{"compound": "V6Mo2Mn", "space_group": "C2/m", "system": "(001) surface, 6.3 Å film", "method": "MS1", "density of states within about 0.2 eV of the Fermi energy [states/eV per atom]": 1.067}
{"compound": "D019 Co3Mo", "method": "LDA", "density of states within about 0.4 eV of the Fermi energy [states/eV per atom]": 0.958, "largest atomic spin magnetic moment [Bohr magnetons]": 0.002}
{"compound": "C4Ta3Ti5", "space_group": "Cm", "method": "r²SCAN", "density of states within about 0.4 eV of the Fermi energy [states/eV per atom]": 0.583}
{"compound": "CdHg2SSe2", "space_group": "Cmc21", "method": "LC-ωPBE", "calculated electronic band gap [eV]": 5.15}
{"compound": "Ba3Sb4Sc2", "space_group": "C2/m", "system": "neutral vacancy on the Sb sublattice (3-fold site), 36 atoms per supercell", "method": "MS0", "net magnetic moment of the simulation cell (spin only) [Bohr magnetons]": 1.002, "largest atomic spin magnetic moment [Bohr magnetons]": 0.152}
{"compound": "1T-NbS2", "space_group": "P-3m1", "system": "Sb substituting for Nb, 1 in 9", "method": "r²SCAN", "remark": "doubtful: it includes the strain energy of another functional's geometry", "substitution energy E_sub [eV]": 2.87}
{"compound": "angelellite (As2Fe4O11)", "space_group": "P-1", "method": "HSE06", "remark": "not the ground state", "calculated largest energy gap near the Fermi level [eV]": 2.444, "calculated electronic gap between occupied and empty levels [eV]": 2.444, "largest atomic spin magnetic moment [Bohr magnetons]": 4.156, "experiment": "ordered moment = 4.37 μB (for Fe, neutron powder diffraction)"}
{"compound": "In4MgMnS8", "space_group": "R3m", "system": "Sb at the S position (next to 3 In and 1 Mg), 1 of 16 replaced", "method": "r2SCAN+rVV10", "remark": "not the ground state; doubtful: it includes the strain energy of another functional's geometry", "substitution energy E_sub [eV]": 3.23}
{"compound": "Sn2Ge11Si3", "space_group": "Pm", "system": "C substituting for Ge (site 7 of 11), 1 in 22", "method": "r2SCANh", "calculated largest energy gap near the Fermi level [eV]": 0.341, "calculated electronic gap between occupied and empty levels [eV]": 0.341}
{"compound": "AgAu8In2", "space_group": "Immm", "system": "(0 0 1) surface plane, d_slab = 17.7 Å", "method": "r²SCAN", "density of states within about 0.2 eV of the Fermi energy [states/eV per atom]": 0.311}
{"compound": "AgCa2Ga6Sn", "space_group": "C222", "method": "r²SCAN", "density of states within about 0.4 eV of the Fermi energy [states/eV per atom]": 0.222}
{"compound": "α-zirconium nitride chloride", "space_group": "Pmmn", "method": "r2SCAN+D3(BJ)", "average volume per atom [Å3/atom]": 19.7, "experiment": "ZrNCl (R-3m): volume = 17.29 Å³/atom (diffraction)"}
{"compound": "Pd4CuSn", "space_group": "C2/m", "system": "(010) surface, 4.3 Å film", "method": "GGA-PBEsol", "remark": "doubtful", "density of states within about 0.2 eV of the Fermi energy [states/eV per atom]": 0.662}
{"compound": "BaO8Sr3", "space_group": "Pmm2", "method": "HSE06", "absorption edge at α = 10 μm⁻¹ [eV]": 5.990, "reflectance (589 nm) [%]": 6.788, "refractive index n (λ = 589 nm)": 1.705, "imaginary part of the refractive index at 589 nm": 0.000, "refractive index n (λ = 193 nm)": 1.869, "imaginary part of the refractive index at 193 nm": 0.172}
{"compound": "Nb2Ta2Ti", "space_group": "C2/m", "system": "(1 0 0) surface plane, d_slab = 6.7 Å", "method": "SG4", "remark": "doubtful: it includes the strain energy of another functional's geometry", "γ_surf [J m⁻²]": 2.99}
{"compound": "Sc2NiAl4Ge2", "space_group": "I4/mmm", "method": "r²SCAN", "density of states within about 0.2 eV of the Fermi energy [states/eV per atom]": 0.325}
{"compound": "Cs2PbSbH", "space_group": "P21/m", "method": "GGA-PBEsol", "remark": "doubtful: the gap is so narrow that the bands may be inverted", "average electron effective mass [m_0]": 0.16}
{"compound": "Co5Ni2Ru3", "space_group": "Cm", "method": "r²SCAN", "magnetic moment [μB per atom]": 1.03}
{"compound": "UCu4Al8", "space_group": "I4/mmm", "system": "Mn substituting for Cu, 1 in 8", "method": "GGA-PBEsol", "remark": "doubtful", "lattice constant a [angstrom]": 8.707, "lattice parameter c [angstrom]": 5.073, "average distance from the dopant site to its 10 nearest neighbors [angstrom]": 2.560, "ΔV_atom/V_atom [%]": -0.602}
{"compound": "As2CaHgSr", "space_group": "Cmc21", "system": "(0 1 0) surface plane, d_slab = 17.0 Å", "method": "r²SCAN", "EA [eV]": 2.26}
{"compound": "Au3In4", "space_group": "C2/m", "system": "neutral In vacancy (6-fold site), 28-atom cell", "method": "GGA-PBEsol", "density of states within about 0.4 eV of the Fermi energy [states/eV per atom]": 0.391}
{"compound": "ScCuHfS4", "space_group": "Imma", "system": "Cl substituting for S (next to 1 Cu, 1 Hf and 2 Sc), 1 in 16", "method": "r²SCAN", "substitution energy E_sub [eV]": -0.08}
{"compound": "MgCd3S2Se2", "space_group": "R3m", "system": "neutral Mg vacancy, 32-atom cell, from the pure elements", "method": "GGA-PBEsol", "defect formation energy [eV]": 5.28}
{"compound": "Cu3Au-type Ir3Nb", "system": "Zn at the Ir position, 1 of 24 replaced", "method": "r2SCAN+SOC", "density of states within about 0.4 eV of the Fermi energy [states/eV per atom]": 0.409}
{"compound": "BaSrAu4", "space_group": "P6/mmm", "system": "(11-20) surface, 4.8 Å film", "method": "GGA-PBEsol", "γ_surf [J m⁻²]": 0.85}
{"compound": "wurtzite zinc telluride", "system": "Sn at the Te position, 1 of 18 replaced", "method": "HSE06", "remark": "doubtful: it includes the strain energy of another functional's geometry", "substitution energy E_sub [eV]": 3.53}
{"compound": "bismuth selenoiodide", "space_group": "P21/m", "method": "rVV10", "average volume per atom [Å3/atom]": 36.2, "experiment": "BiSeI (Pnma): volume = 32.34 Å³/atom (293 K, diffraction)"}
{"compound": "MoRh5V4", "space_group": "P4/mmm", "system": "Ti at the vanadium position (site 1 of 2), dopant: Ti, 25%", "method": "r²SCAN", "density of states within about 0.4 eV of the Fermi energy [states/eV per atom]": 0.987}
{"compound": "Cs2SbSnH", "space_group": "P-1", "system": "neutral Sb interstitial, 30-atom cell, from the pure elements", "method": "r2SCAN+D3(BJ)-ATM", "remark": "doubtful: it includes the strain energy of another functional's geometry", "defect formation energy [eV]": 0.73}
{"compound": "Mo2Ta3", "space_group": "I4/mmm", "system": "(1 1 0) surface plane, d_slab = 9.1 Å", "method": "N12", "density of states within about 0.2 eV of the Fermi energy [states/eV per atom]": 0.870}
{"compound": "CaMgAu2", "space_group": "R-3m", "method": "r²SCAN", "ΔE_f [eV atom⁻¹]": -0.70}
{"compound": "Cu2NiZn3", "space_group": "P-3m1", "system": "Ag at the Cu position (site 3 of 3), 1 of 12 replaced", "method": "MS-B86bl", "density of states within about 0.4 eV of the Fermi energy [states/eV per atom]": 0.349}